DFT results

Li7Sn3 (P21/m) by DFT-PBE → volume 18.3 Å³ per atom [lab value: volume = 18.36 Å³/atom (diffraction)]
Cs<sub>4</sub>CdNi<sub>3</sub>F<sub>12</sub> (R-3m, no. 166) by DFT-PBE → volume 17.6 Å³ per atom [lab value: volume = 16.70 Å³/atom (diffraction)]
RbAuO(O<sub>2</sub>) (C2/c, no. 15) by DFT-r2SCAN → volume 20.5 Å³ per atom
rubidium orthovanadate (I-42m, no. 121) by DFT-r2SCAN → volume 21.0 Å³ per atom
lithium metagermanate (Cmc2<sub>1</sub>, no. 36) by DFT-PBE → volume 11.0 Å³ per atom [lab value: volume = 10.66 Å³/atom (diffraction)]
CaCeGa<sub>4</sub> (P6/mmm, no. 191) by DFT-r2SCAN → volume 22.9 Å³ per atom
MnSbO<sub>2</sub>(OH) (Cc, no. 9) by r2SCAN+U → volume 12.9 Å³ per atom
rubidium lead trichloride (Amm2, no. 38) by r2SCAN+rVV10 → volume 29.1 Å³ per atom